Formula & Symmetry & System & Functional & Remark & Result & measured \\
\hline
orthorhombic Ba$_{2}$HOI & Cmme & ion: H, by: vacancy, directions: 1 & a learned potential (on structures that it relaxed and DFT didn't) & - & activation energy for hydrogen migration by the vacancy mechanism along the most favourable path, from a machine-learned interatomic potential 0.37 eV & - \\
tetragonal Re$_{2}$Ti & I4/mmm & (101) face & DFT (r2SCAN) & - & surface energy σ 3.6 J m⁻² & - \\
tetragonal ZnNd$_{4}$S$_{3}$ & I4/mmm & - & DFT (r2SCAN) & 4f moments left out & magnetic moment per atom 0.0 Bohr magnetons per atom & - \\
SrTcO3 & Pnma & - & DFT (r2SCAN) & - & mean atomic volume 12 A^3/atom & - \\
monoclinic Sn$_{4}$TeS$_{3}$ & Pm & - & AFQMC on cohesion (with the RPA's size correction) & - & atomisation energy per atom calculated with AFQMC 3.591 eV per atom; relative correlation contribution to the cohesive energy 56 % & - \\
rhombohedral Ca$_{3}$SrO$_{4}$ & R$\bar{3}$m & - & hybrid DFT (HSE06) & - & calculated energy band gap 5.0 eV & - \\
TiFe & Pm-3m & - & derived from ABINIT (r2SCAN) and from the RPA on formation and cohesion (on r2SCAN's orbitals) & - & absolute difference between the RPA and DFT formation energies 0.127 eV per atom & - \\
rhombohedral Be$_{15}$Cu$_{2}$Ti$_{2}$ & R$\bar{3}$m & - & the RPA on the volume (on r2SCAN's orbitals) & - & RPA atomic volume 9.18 A^3/atom & - \\
cubic BeCd$_{3}$Te$_{4}$ & P$\bar{4}$3m & - & r2SCAN+rVV10 & - & shear modulus 18 GPa; Young's modulus E 47 GPa & - \\
wurtz-stannite GaCd$_{2}$AgS$_{4}$ & - & - & hybrid DFT (HSE06) & - & calculated energy band gap 2.2 eV & band gap = 2.28 eV (single crystal, 297 K, optical absorption edge) \\
olivine-type Mn$_{2}$SiS$_{4}$ & - & - & hybrid DFT (HSE06) & - & calculated energy band gap 2.5 eV & - \\
rhombohedral GeP$_{2}$S$_{6}$ & R3 & - & hybrid DFT (HSE06) & - & calculated direct gap E$_{g}$^dir 1.97 eV & - \\
rhombohedral NbZr$_{3}$C$_{4}$ & R$\bar{3}$m & - & DFT (r2SCAN) & - & magnetic moment per atom 0.0 Bohr magnetons per atom & - \\
orthorhombic Hg$_{4}$SeS$_{3}$ & Pmn2$_{1}$ & - & r2SCAN+rVV10 & - & magnetic moment per atom 0.0 Bohr magnetons per atom & - \\
chromium aluminum carbide MAX phase & P6$_{3}$/mmc & - & DFT-PBEsol & - & calculated energy band gap 0.0 eV & band gap = 0 eV (MAX phase, a metal, no gap) \\
tetragonal ZrCa$_{2}$F$_{8}$ & I$\bar{4}$2m & - & diffusion Monte Carlo on cohesion (with LDA's fixed nodes, against r2SCAN) & - & diffusion Monte Carlo correction to the cohesive energy -0.03 eV per atom & - \\
ThWB4 & Cmmm & (110) surface & DFT (r2SCAN) & - & surface energy σ 2.2 J m⁻² & - \\
L21 SnMnRh$_{2}$ & - & - & DFT (r2SCAN) & - & formation energy per atom -0.6 eV per atom & - \\
CsCl-type IrSc & - & (100) face & DFT (r2SCAN) & - & surface energy σ 2.3 J m⁻² & - \\
cubic perovskite strontium stannate & - & - & DFT (r2SCAN) & - & relative mass loss Δm/m$_{0}$ for the first O$_{2}$ release step 6.3 % & - \\
triclinic V$_{3}$Fe$_{2}$CuO$_{12}$ & P$\bar{1}$ & - & r2SCAN+U & - & magnetic moment per atom 0.0 Bohr magnetons per atom & - \\
ilmenite-type magnesium metastannate & R$\bar{3}$ & (0001) face & DFT (r2SCAN) & - & surface energy σ 1.1 J m⁻² & - \\
orthorhombic NiFe$_{3}$P$_{2}$ & Pmc2$_{1}$ & - & DFT (r2SCAN) & - & shear modulus 98 GPa; Young's modulus E 256 GPa & - \\
Sc2V2O7 & Fd-3m & - & r2SCAN+U & - & mean atomic volume 10 A^3/atom & - \\